Computed values

β-tin(II) selenide by LDA (remark: doubtful: the gap is so narrow that the bands may be crossed or inverted) -> computed smallest direct gap 0.256 eV [measured: SnSe (orthorhombic, Pnma): smallest direct gap = 1.2 eV (300 K)]
Ca6HfS8 in Fm-3m, uniaxial strain ∥ [111]: -1.5% by HSE06 -> computed smallest direct gap 3.221 eV, hole mass (harmonic mean over directions) 0.669 m_e, energy relative to the unstrained cell 1.475 meV/atom, uniaxial stress, positive in tension -1.202 GPa
SBN50 in P2/m by DSH -> computed smallest direct gap 5.488 eV [measured: Ba0.5Sr0.5Nb2O6 (alloy, P4bm): smallest direct gap = 4.4 eV (photoelectrolysis quantum efficiency)]
SrWO4 in I41/amd, on the lattice of BaWO4 by HSE06 -> computed smallest direct gap 6.142 eV, shear modulus (Hill average) 15.51 GPa, Young's modulus (Hill average) 39.19 GPa, elastic constant C11 47.20 GPa, elastic constant C12 5.67 GPa, elastic constant C13 20.40 GPa
BaO6PbZr2 in Amm2 by HSE06@PBE -> computed smallest direct gap 5.181 eV
In2Ga3N5 in R3m by PBEsol -> computed smallest direct gap 0.174 eV [measured: In2Ga3N5 (alloy, P63mc): band gap = 2.05 eV (film, optical transmission)]
Ba2HP in P4/nmm, at the lattice parameters of Ba2AsH by GW (G₀W₀@HSE06) -> computed smallest direct gap 1.746 eV
BiCdI in P21/m by r2SCAN+D3(BJ) -> computed smallest direct gap 1.216 eV
As4O7S in P-1 by rev-vdW-DF2 -> computed smallest direct gap 2.507 eV
C4H7I2NS2 in Cc by HSE06+D3(BJ) -> computed smallest direct gap 3.362 eV, hole mass (harmonic mean over directions) 3.264 m_e
Ag2GeSiTe4 in Fmm2, uniaxially strained by +2% along [001], zero transverse strain by HSE06 -> computed smallest direct gap 0.675 eV
1T-hafnium disulphide, uniaxially strained by +2% along [0001], zero transverse strain by HSE06+D3 -> computed smallest direct gap 2.868 eV, hole mass (harmonic mean over directions) 0.365 m_e, energy relative to the unstrained cell 0.331 meV/atom, uniaxial stress, positive in tension 0.401 GPa